Calculated properties

Ba2YBiO6 (P4/mmm), P4/mmm chemical order, 67% hetero-pairs | DFT-PBEsol | relative energy vs. Fm-3m ordering: 40.86 meV per atom
Hg6S2Se3Te (P3m1), -1% isotropic strain within the (0001) plane | DFT (LDA) | strain energy per atom: 1.503 meV per atom | mean in-plane normal stress in the tension-positive convention: -0.887 GPa
WMo3S4Te4 (P3m1), [11-20] axis strained uniaxially by -1.5% | rev-vdW-DF2 | a-axis lattice constant: 3.346 Å | c-axis length: 26.66 Å | density: 7.197 g/cc | mean nearest-neighbour distance: 2.551 Å | shortest center-to-vertex distance in the S coordination polyhedron: 2.425 Å | longest S bond length in the first coordination shell: 2.461 Å
orthorhombic Ba2SiO4 (Pnma) | DFT-PBEsol | a-axis lattice constant: 7.457 Å | b-axis lattice constant: 5.754 Å | c-axis length: 10.20 Å | density: 5.569 g/cc | mean nearest-neighbour distance: 1.926 Å | longest Ba bond length in the first coordination shell: 2.839 Å; vs lab value: a = 7.507, b = 5.811, c = 10.22 Å (powder XRD, on the paper's own axes), density = 5.4 g/cm³
ScAl2GaO6 (R3), [1-100], [0001] shear strain component = +2.25% | MACE-MPA-0 (machine-learned potential) | strain energy per atom: 1.392 meV per atom | shear stress σs: 2.018 GPa
In3GaSe4 (I422), +1.2% isotropic strain within the (110) plane | DFT-PBEsol | strain perpendicular to the (110) plane: -0.822 %
Y2SSe2 (P-6m2), +1% isotropic strain within the (0001) plane | DFT-PBEsol | strain energy per atom: 2.823 meV per atom | mean in-plane normal stress in the tension-positive convention: 1.601 GPa
GdAl3B4O12 (R32) | PBE+U | total magnetic moment per atom: 0.35 μB/atom
Fe2STe, two-dimensional (2D) nanosheet, +4.8% in-plane uniaxial strain perpendicular to the shortest lattice vector | BLYP (remark: doubtful) | work function Φ: 4.14 eV
Hf3VO8 (P-4m2), under 6 GPa pressure | LAK | largest local spin magnetic moment μ_spin: 1.099 μB
rock-salt NbC (Fm-3m) | DFT-PBEsol | density: 7.911 g/cc | mean nearest-neighbour distance: 2.225 Å | a-axis lattice constant: 4.449 Å | average nearest-neighbor distance at the 6-coordinate Nb site: 2.225 Å; vs lab value: density = 7.82 g/cm³ (cubic, theoretical (fully dense)), a = 4.461 Å (γ, fcc (rock-salt))
PtPdS4, two-dimensional (2D) nanosheet, isotropic in-plane strain of +1.5% | rev-vdW-DF2 | conduction band minimum below the vacuum level: 5.11 eV